With GGA-PBE, we obtain for corundum-type gallium oxide an atomic volume of 10.1 A^3/atom. When Ga2O3 (C2/m) is measured, the volume is 10.44 Å³/atom (273 K, diffraction).
With optB88-vdW, we obtain for Cd5S3Se2 (R3m) an atomic volume of 27.5 A^3/atom.
With SevenNet-0 (machine-learned potential), we obtain for Ge3ZrTi2O9 (P4/mmm) an atomic volume of 12.7 A^3/atom.
With MACE-MPA-0 (machine-learned potential), we obtain for Sr6CGeO2 (Imm2) an atomic volume of 24.9 A^3/atom.